Task: estimate the MACE-MPA-0 (machine-learned potential) result for the In_Mn defect in manganese thiochromite (I4₁/amd, No. 141) (1 in 4).
Answer: ΔE_sub 0.11 eV

Q: What does rev-vdW-DF2 give for a sheet of Ge2SSe (Pmc21) (3 layers) (remark: doubtful)?
A: The IP is 4.62 eV.
Experiment gives Ge2SSe (alloy, Pnma) an ionisation energy of 5.6 eV (XPS).

Q: What does EAM (force field) give for a (112̄0) slab of Pt-Au compound PtAu (P6̄m2, No. 187) (4.2 Å film)?
A: The specific surface energy is 0.85 J m-2.

Task: estimate the GGA-PBEsol result for the (110) surface of zinc-blende AlP (F-43m) (11.6 Å film).
Answer: electron affinity (EA) 4.58 eV

Q: What does GGA-PBE give for Ga2Al2SbAs3 (R3m) (remark: doubtful: the cell is unstable against strain in DFT)?
A: The E_VRH is 57.54 GPa, the Poisson's ratio (Voigt–Reuss–Hill average) is 0.326, the empirical Vickers hardness estimate is 3.277 GPa, the v_L (polycrystal) is 4.355 km s⁻¹, the polycrystalline shear wave velocity is 2.215 km s⁻¹ and the elastic-constant Debye temperature T_D is 251.6 K.

Task: estimate the GGA-PBE result for the Pd-Ni compound PdNi₄ (R3̄m, No. 166).
Answer: total magnetic moment per atom 0.61 μ_B/atom

Task: estimate the SevenNet-l3i5 (machine-learned potential) result for NiAs-type chromium antimonide.
Answer: atomic volume 20.5 Å3/atom
Measurements on CrSb (P63/mmc) find a volume of 19.88 Å³/atom (diffraction).

Task: estimate the PET-OMat-S (machine-learned potential) result for a (100) slab of lutetium nickel borocarbide (I4/mmm, No. 139) (6.8 Å film).
Answer: specific surface energy 2.12 J m-2

Q: What does GGA-PBEsol give for ordered Sn₀.₁₂₅Si₀.₃₇₅Ge₀.₅ (P4̄3m, No. 215)?
A: The computed band gap is 0.20 eV.

Task: estimate the DFT-LDA result for Cs₂FI (R3̄m, No. 166) (remark: doubtful: it includes the strain energy of another functional's geometry).
Answer: formation energy per atom -2.22 eV atom⁻¹

Task: estimate the PBE+D3 result for the N_O defect (site 3 of 3) in β-gallium(III) oxide (C2/m, No. 12) (1 in 18).
Answer: total spin moment m_s of the cell 1 μ_B and largest local spin magnetic moment μ_spin 0.300 μ_B

Task: estimate the GGA-PBE result for RuSeTe (Pmn2₁, No. 31).
Answer: polycrystalline shear wave velocity 2.983 km s⁻¹ and elastic-constant Debye temperature T_D 356.9 K